Computed values

| Compound | Symmetry | System | Theory | Remark | Result | experiment |
|---|---|---|---|---|---|---|
| copper germanate | C2/m | isolated sheet, 1 ML | r2SCAN+D3(BJ) | not the ground state | VBM depth below vacuum 6.9 eV | - |
| MoRu2Si | P4/mmm | neutral Mo vacancy, 32-atom cell, from the pure elements | r2SCAN | - | ΔEf 2.9 eV | - |
| Hf3RhCo2 | P4/mmm | - | PBEsol+DMFT | - | long-time d-shell moment in the paramagnet (maximum over sites) 0.533 μB; instantaneous d-shell moment (maximum over sites) 1.495 μB; mass enhancement m*/m 1.607 | - |
| aluminum sulfide | C2/m | point defect V_{Al}⁰ (6-fold site), 60-atom supercell | PBEsol | doubtful: the moment doesn't fit the electron count, so bands are partly filled on this k-mesh | net spin magnetisation per cell 1.985 μB; maximum spin magnetic moment on a single atom 0.208 μB | - |
| CdHgZn₃Te₅ | Cm | - | r2SCAN | - | E_f -0.5 eV atom⁻¹ | - |
| HfPtPd₂ | I4/mmm | - | HSE12s | - | DOS within ~0.2 eV of EF 0.291 states/eV per atom; ⟨vF⟩ 6.853 10⁵ m/s | - |
| Y₈PtSe₃S₄ | R3̄m | point defect Hᵢ⁰, 32-atom supercell, referenced to the pure elements | r2SCAN+SOC | doubtful: it includes the strain energy of another functional's geometry | ΔEf -0.2 eV | - |
| Sr₂Au₄ZnGe₃ | P4̄m2 | point defect V_{Ge}⁰ (5-fold site), 30-atom supercell, referenced to the pure elements | MACE-MPA-0 (machine-learned potential) | - | ΔEf 1.0 eV | - |
| (110) MnRh₂Al₃ surface | P4/mmm | 8.3 Å slab | BLYP | - | DOS within ~0.2 eV of EF 0.443 states/eV per atom; spin polarization around the Fermi energy -14.54 %; maximum spin magnetic moment on a single atom 2.883 μB | - |
| ZnReF₆ | R3̄ | - | HSE06 | - | net magnetic moment μ 0.4 μB/atom | - |
| Ti₃Ta₂Ge₃ | P6₃/mcm | point defect Ti_{Ge}⁰, 32-atom supercell | PBEsol | - | DOS within ~0.4 eV of EF 0.746 states/eV per atom | - |
| ScIn₂Ga₂N₅ | Cm | - | LDA | - | volume per atom 13 Å³/atom | - |
| Ti2W2AlC3 | P63mc | - | PBEsol | - | bulk modulus K 238 GPa | - |
| TiCuAl4 | I4/mmm | neutral N interstitial, 24-atom cell | TASK | - | DOS within ~0.4 eV of EF 0.384 states/eV per atom | - |
| Ga₆As₅Sb | Pm | point defect In_{Ga} (site 2 of 6), 1/24 substitution | HSE06 | - | energy of substitution 0.3 eV | - |
| ScAlN₂ | P4mm | point defect Ti_{Sc} (site 1 of 3), 1/12 substitution | PBEsol | - | energy of substitution 0.1 eV | - |
| RbIn4I5 | - | (100) film, about 11 Å thick ({310} on the underlying cubic axes), with Li for the outermost In | HSE06 | - | EA 2.4 eV | - |
| Au₄CuGa₂ | Pbam | - | PBEsol | - | DOS within ~0.4 eV of EF 0.308 states/eV per atom | - |
| gallium nitride | - | substitutional vanadium impurity at the Ga site, 1/24 substitution | PBEsol | - | net spin magnetisation per cell 1.926 μB | - |
| (110) Sc₄Zr surface | I4/m | 10.1 Å slab | HSE06 | - | calculated band gap 0.0 eV | - |
| Ca₃Sb₂S₄Te₂ | C2/m | point defect Te_{Ca}⁰ (site 2 of 2), 33-atom supercell | LC-ωPBE | - | calculated widest gap in the density of states around EF 5.336 eV; calculated energy gap between occupied and unoccupied states 5.336 eV | - |
| Al2TaNbO8 | Cm | neutral O vacancy (site 6 of 8), 36-atom cell | r2SCAN | - | calculated widest gap in the density of states around EF 2.862 eV; calculated energy gap between occupied and unoccupied states 1.056 eV | - |
| Mn3Co7 | P4/mmm | - | PBEsol | not the ground state; doubtful | bulk modulus K 261 GPa | - |
| BaCaZnIn | F4̄3m | - | rev-vdW-DF2 | - | DOS within ~0.4 eV of EF 0.742 states/eV per atom | - |
| TaW₃Mo₂N₆ | Cm | point defect Ta_{W}⁰ (site 3 of 3), 36-atom supercell, referenced to the pure elements | MACE-MPA-0 (machine-learned potential) | - | ΔEf -1.6 eV | - |
| (110) ZrTa₄C₅ surface | I4/mmm | 9.0 Å slab | HSE06 | doubtful: it includes the strain energy of another functional's geometry | surface energy 1.6 J m⁻² | - |
| 2H-ScCuO₂ | - | - | DD-PBE0 | - | calculated widest gap in the density of states around EF 3.885 eV; calculated energy gap between occupied and unoccupied states 3.885 eV | ScCuO2 (3-layer polytype, R-3m): optical gap = 3.88 eV (powder, UV-vis absorption spectra) |
| Li₂BaMg₂Si₂ | R3̄m | point defect Ga_{Li}, 1/14 substitution | BLYP | - | DOS within ~0.4 eV of EF 0.149 states/eV per atom | - |
| Gd2O3 | Ia-3 | - | r2SCAN | - | E_f -3.7 eV atom⁻¹ | formation enthalpy = -1826.9 kJ/mol (298.15 K) |
| HfNb4N5 | I4/m | (100) surface, 14.1 Å film | HISS | - | DOS within ~0.2 eV of EF 0.200 states/eV per atom | - |
| InGaS₃ | P6₁ | point defect Ge_{Ga}, 1/6 substitution | r2SCAN+rVV10+SOC | - | energy of substitution 2.3 eV | - |
| CsCl-type cobalt aluminide | - | point defect Cu_{Co}, 1/16 substitution | r2SCAN | - | energy of substitution 1.0 eV | - |